Simulation summary

- mercury(II) molybdate (C2/c, #15): DFT (r2SCAN) volume per atom 13.8 Å3/atom [expt.: volume 13.58 Å³/atom (diffraction)]
- TlCr2Te4 (C2/m, #12): r2SCAN+rVV10 volume per atom 30.2 Å3/atom
- FeB2 (Pnma): DFT (r2SCAN) volume per atom 7.1 Å3/atom [expt.: FeB2 (P6/mmm): volume 8.12 Å³/atom (diffraction)]
- Ba(ClO4)2 (Fddd): DFT (r2SCAN) volume per atom 13.9 Å3/atom [expt.: volume 13.84 Å³/atom (298 K, diffraction)]
- K3AsSe4 (Pnma, #62): hybrid DFT (HSE06) volume per atom 33.2 Å3/atom
- TiWN2 (P4/mmm, #123): DFT (r2SCAN) volume per atom 9.8 Å3/atom
- Zn3MnS4 (P3m1, #156): r2SCAN+U volume per atom 20.2 Å3/atom
- Sr4RhO6 (R-3c, #167): DFT (r2SCAN) volume per atom 14.7 Å3/atom
- Sc3Rh2Ge3 (Cmcm, #63): DFT (r2SCAN) volume per atom 17.5 Å3/atom
- La3AgSnS7 (P63, #173): HSE06+D3 volume per atom 22.5 Å3/atom
- Zr2TcIn (P4/mmm, #123): DFT (r2SCAN) volume per atom 19.9 Å3/atom
- TlSc3N2 (P63/mmc, #194): DFT (r2SCAN) volume per atom 15.2 Å3/atom
- NdScGe (I4/mmm, #139): r2SCAN+rVV10 volume per atom 24.6 Å3/atom
- PdSn (P63/mmc, #194): DFT (r2SCAN) volume per atom 20.1 Å3/atom [expt.: PdSn (Pnma): volume 18.74 Å³/atom (diffraction)]
- CaTe (F-43m): DFT (r2SCAN) volume per atom 44.4 Å3/atom [expt.: CaTe (Fm-3m): volume 31.93 Å³/atom (diffraction)]
- orthorhombic RbBF4 (Pnma): hybrid DFT (HSE06) volume per atom 16.1 Å3/atom [expt.: volume 15.61 Å³/atom (diffraction)]